DFT results

compound & space group & system & theory & remark & result & experimental value \\
\hline
AgCuHgSe4Si & I-4 & - & DFT-r2SCAN & - & lattice thermal conductivity along the a axis at 300 K from the Boltzmann transport equation with r2SCAN 0.69 W/m-K; κ_lat,b (300 K, BTE, r2SCAN) 0.69 W/m-K; c-axis phonon thermal conductivity κ_ph at T = 300 K (Boltzmann transport equation, r²SCAN meta-GGA) 0.58 W/m-K; phonon mean-free-path at a normalised accumulated thermal conductivity of 0.5 at 300 K (Peierls–Boltzmann equation, r²SCAN) 20.8 nm; average LTC at 300 K excluding isotope scattering, from r2SCAN Boltzmann transport calculations 0.66 W/m-K; r2SCAN BTE 4ph share of heat-carrying phonon scattering at T = 300 K 30.9 % & - \\
(114)-oriented Cu2RhZr surface & I4/mmm & - & r2SCAN+rVV10 & - & WF 4.29 eV & - \\
Hf5N3Zr & C2/m & - & DFT-r2SCAN & - & magnetic moment 0.00 μB/atom & - \\
Ru3Si2Zn & P-3m1 & gap: HSE06 & an index that was given by hand & with an index that was given by hand & mask ΔBF between two pitches 10.8 nm; thickness needed to block 193 nm light to OD 3 81 nm; dense-line contrast of the mask 100 %; 193 nm refractive index (RI) of the film 4.00; imaginary part of the film's refractive index at 193 nm 1.19 & - \\
(110)-oriented CTiZr surface & Imma & - & DFT-PBEsol & - & WF 3.68 eV & - \\
CaInPd & Pnma & - & r2SCAN+rVV10 & - & bulk modulus 71 GPa & - \\
Ag2Ba4O7 & P2_1/c & temperature: 600, carriers: holes, doping: 19 & r2SCAN+U & - & effective polar phonon energy 35 meV; longitudinal modulus M passed to AMSET 137 GPa & - \\
ScTi2N & Cmmm & - & DFT-r2SCAN & - & e-ph-limited resistivity at 300 K, minimised over current direction 26.67 micro-ohm cm & - \\
Ti3P & P42/n & (130) surface & DFT-r2SCAN & - & surface energy σ 2.20 J/m² & - \\
LaSeF (lanthanum fluoride selenide) & P6_3/mmc & (11-24) surface & DFT-r2SCAN & - & surface energy σ 0.74 J/m² & - \\
orthorhombic lithium gallium sulfide & - & - & r2SCAN with independent particles and HSE06's gap, where absorption reaches 1 per μm & - & E(α = 1 μm⁻¹) 4.31 eV & - \\
Sn2P2Se6 (tin selenohypodiphosphate) & Pc & - & r2SCAN+rVV10 & - & magnetic moment 0.00 μB/atom & - \\
BeSb2Si & I-42d & - & PBEsol, with the gap widened to HSE06's & - & electronic part of the relative permittivity after widening the bandgap to that of HSE06 12.1; static relative permittivity ε_r with the bandgap opened to match HSE06 12.5 & - \\
Se4SnZr & P2/m & - & DFT-r2SCAN & - & magnetic moment 0.00 μB/atom & - \\
HgSe4SnTl2 & I-42m & - & Boltzmann equation in r2SCAN+rVV10 & - & r2SCAN BTE mode-averaged phonon linewidth normalized by frequency at 300 K 11.85 % & - \\
BeCdS2 & I-42d & - & Boltzmann equation in r2SCAN & - & relative coherence contribution to the lattice thermal conductivity at 300 K (BTE, r2SCAN) 1.46 %; highest-to-lowest directional ratio of lattice thermal conductivity κ_l at 300 K obtained by solving the BTE with r2SCAN force constants 1.35; 300 K lattice thermal conductivity (LTC) in the lowest-κ direction from r2SCAN Boltzmann transport calculations 7.31 W/m-K; r2SCAN BTE mode-averaged phonon linewidth normalized by frequency at 300 K 1.20 %; directionally averaged lattice thermal conductivity κ_L at 300 K from the r2SCAN phonon BTE 9.04 W/m-K & - \\
OTeZr & P4/nmm & - & DD-RSH-CAM with spin-orbit coupling & - & theoretical smallest vertical gap relative to the band gap E_g, both from DD-RSH-CAM 0.14 eV & - \\
NbSb & Cmcm & - & DFT-r2SCAN & - & formation energy from the elements -0.29 eV/atom & - \\
Mn4GaAl5 & P4/mmm & - & DFT-r2SCAN & - & magnetic moment 0.00 μB/atom & - \\
Sc2HfN3 & P-3m1 & - & the Boltzmann equation for a metal (r2SCAN, scaled by Ziman's formula, with PBEsol's spin-orbit correction) & - & Ziman resistivity ρ_e-ph at T = 77 K 0.77 micro-ohm cm & - \\
Mg2O4Zr & P4_122 & - & r2SCANh & - & theoretical E_g 6.13 eV & - \\
In3N2Sc7 & I4/mmm & temperature: 300 & DFT-HSE06 & without scattering by electrons; metallic, and in good metals electrons carry most of the heat; the lattice part leaves out scattering by electrons, so may be too high & lattice thermal conductivity along the most conductive direction at 300 K from the Boltzmann transport equation with HSE06 12.10 W/m-K; isotopically pure mean κ_L at 300 K (HSE06, BTE) 9.07 W/m-K; κ_L along a at 300 K (HSE06, BTE) 12.10 W/m-K; b-axis lattice thermal conductivity at 300 K (HSE06, phonon BTE) 12.10 W/m-K; κ_L along c at 300 K (HSE06, phonon BTE) 2.95 W/m-K & - \\
Al4FeSm & P2_1/m & gap: HSE06, wavelength: 193, period: 100, width: 30, height: 150 & Meep, on r2SCAN & - & extinction ratio of the wire-grid polariser at a wavelength of 193 nm 14.1 dB; transmission of the wire grid at 193 nm 31 % & - \\
alpha-germanium monotelluride & - & - & r2SCAN+rVV10, quasi-harmonic to first order & - & thermal expansion coefficient along the c axis at 300 K calculated with r2SCAN 8.1 10⁻⁶/K & linear thermal expansion coefficient = 23 10⁻⁶/K (298 K) \\
As2CuY & P4/nmm & - & optB86b-vdW & - & volume 18.5 Å³/atom & volume = 18.67 Å³/atom (293 K, diffraction) \\
BaCu2GeS4 & P3_121 & - & an optimally tuned hybrid with spin-orbit coupling & - & theoretical E_g 2.67 eV & band gap = 2.49 eV (UV-vis diffuse reflectance) \\
Sc3Mg2Pd3 & P63/mcm & (10-10) surface & DFT-r2SCAN & - & WF 3.98 eV & - \\
LiMo2O4 & Imma & - & r2SCAN+U & - & volumetric mass density 5.24 g/cm^3; formation energy ΔE_cp relative to the most competing phases 33 meV per atom & - \\
GeS4Zn2 & I-4 & bands: hse06, direction: fastest, kelvin: 300, field: 100, length: 50 & ensemble Monte Carlo (on r2SCAN's valleys corrected by HSE06) & - & maximum electron drift velocity 1.16 10⁷ cm/s; field strength at which the electron drift velocity rises to 90% of its maximum 61 kV/cm; electron drift velocity reduction from E_peak to 2E_peak 7 %; electron drift velocity at 100 kV/cm 1.16 10⁷ cm/s; average electron energy at 100 kV/cm 0.154 eV; electron ⟨v⟩ over the first 50 nm travelled at F = 100 kV/cm 1.25 10⁷ cm/s & - \\
NaO6Se2Y & Pna2_1 & - & DD-r2SCANH with spin-orbit coupling & - & theoretical E_g 7.14 eV & - \\
Bi3Pd2Sr3 & Cmcm & - & r2SCAN+rVV10 & - & formation energy from the elements -0.87 eV/atom & - \\
BIr6Mg2 & Fm-3m & - & r2SCAN, for the best-conducting or the mean polarisation & above a zero of ε1 at 7.62 eV that is too damped to count & lowest plasmon excitation energy (polarization-averaged or polarized along the best-conducting direction) 17.11 eV & - \\